First-principles data

tetragonal TeMoO6 [P4/mmm], at 2.5 GPa | PET-MAD-S 1.6 (machine-learned potential) | cell volume per atom: 13.4 Å³/atom
monoclinic Nb3Pt3SnGeSi2 [Pm] | DFT-PBEsol | cell volume per atom: 16.9 Å³/atom
GeSiO4 [Pc], +1.5% uniaxial strain along [010] | CHGNet 0.3.0+D3(BJ) (machine-learned potential) | cell volume per atom: 14.5 Å³/atom
orthorhombic HfWTi2O8 [Imm2], -0.8% uniaxial strain along [010] | DFT-PBEsol | cell volume per atom: 11.1 Å³/atom
δ-titanium(III) nitride, +1.5% biaxial strain in the (001) plane | PET-OMAD-S (machine-learned potential) | cell volume per atom: 9.5 Å³/atom [experimental value: unstrained TiN (Fm-3m): volume 9.51 Å³/atom (diffraction)]
MnVBi2 [P-3m1] | DFT-PBE | cell volume per atom: 23.0 Å³/atom
Ga2HfZrP4F2 [Imm2], at 4 GPa | DFT-PBEsol | cell volume per atom: 18.0 Å³/atom
Pd2Ni2GeSi3 [Pm] | DFT-PBEsol | cell volume per atom: 13.8 Å³/atom
B2 ZnTi [Pm-3m] | PET-OMat-S (machine-learned potential) | cell volume per atom: 15.6 Å³/atom
orthorhombic In5N2P3 [Imm2], -2.25% uniaxial strain along [100] | vdW-DF-cx | cell volume per atom: 21.3 Å³/atom
hexagonal InTe (indium(II) telluride) [P-6m2], -1.5% biaxial strain in the (0001) plane | PBE+D4 | cell volume per atom: 34.8 Å³/atom [experimental value: unstrained InTe (Fm-3m): volume 29.22 Å³/atom (diffraction)]
Al3Ni [Pm-3m] | MACE-MPA-0 (machine-learned potential) | cell volume per atom: 13.8 Å³/atom
monoclinic Fe3Co2Ni2 [Cm] | DFT-PBEsol | cell volume per atom: 10.9 Å³/atom
antiperovskite MnFe3N | PET-OMat-S (machine-learned potential) | cell volume per atom: 10.7 Å³/atom
monoclinic Ge5Si9 [Cm] | DFT-PBE | cell volume per atom: 21.6 Å³/atom
orthorhombic HgTe5 [Pmna] | PET-OMAD-S (machine-learned potential) | cell volume per atom: 31.0 Å³/atom
trigonal SnNCl [P3m1], -1% uniaxial strain along [1-100] | PBE+D3 | cell volume per atom: 18.7 Å³/atom
diamond-cubic germanium | DFT-r2SCAN | cell volume per atom: 22.9 Å³/atom [experimental value: volume 22.64 Å³/atom (298 K, diffraction)]
alpha-quartz silicon(IV) oxide [P3121], -2% biaxial strain in the (0001) plane | MS2 | cell volume per atom: 12.3 Å³/atom [experimental value: unstrained SiO2 (P3221): volume 12.55 Å³/atom (diffraction)]
orthorhombic Ba2LaAg3O7 [Pmmm] | DFT-PBEsol | cell volume per atom: 15.5 Å³/atom
33R-carborundum | PET-OMat-S (machine-learned potential) | cell volume per atom: 10.5 Å³/atom [experimental value: SiC (P3m1): volume 10.35 Å³/atom (diffraction)]
Ga5AlAs6 [P3m1] | GFN1-xTB (tight binding) | cell volume per atom: 23.7 Å³/atom
Zn2ScAl3O8 [R-3m] | SevenNet-0 (machine-learned potential) | cell volume per atom: 10.3 Å³/atom
monoclinic LiFeS2O8 [C2/m], at 6 GPa | MACE-MPA-0 (machine-learned potential) | cell volume per atom: 10.6 Å³/atom
rhombohedral KSn4P3O12 [R3c], +1.2% biaxial strain in the (0001) plane | SevenNet-l3i5 (machine-learned potential) (remark: doubtful: this method may have relaxed the cell to another structure than the given one) | cell volume per atom: 18.8 Å³/atom [experimental value: unstrained KSn4P3O12 (R3c): volume 16.74 Å³/atom (293 K, diffraction)]
orthorhombic SrV3O7 [Pmmn] | PBE+U | cell volume per atom: 14.7 Å³/atom [experimental value: volume 13.43 Å³/atom (225 K, diffraction)]
monoclinic Y3InGa3AlN8 [Pm] | DFT-PBE | cell volume per atom: 14.5 Å³/atom
2H-CuGaO2 [P63/mmc] | PBE+D3(BJ) | cell volume per atom: 11.3 Å³/atom [experimental value: CuGaO2 (R-3m): volume 11.32 Å³/atom (diffraction)]
trigonal Ir3CoAl6 [P3m1] | DFT-PBEsol | cell volume per atom: 15.0 Å³/atom
NiO [Fm-3m], at 20 GPa | DFT-r2SCAN (remark: doubtful) | cell volume per atom: 8.1 Å³/atom [experimental value: NiO (Fm-3m) at ambient pressure: volume 9.11 Å³/atom (diffraction)]
monoclinic SnSi2 [Cm], +2.4% uniaxial strain along [100] | PET-OMat-S (machine-learned potential) | cell volume per atom: 25.4 Å³/atom
Cd2Zn2Se3Te [Pmm2] | Stillinger-Weber (force field) | cell volume per atom: 26.6 Å³/atom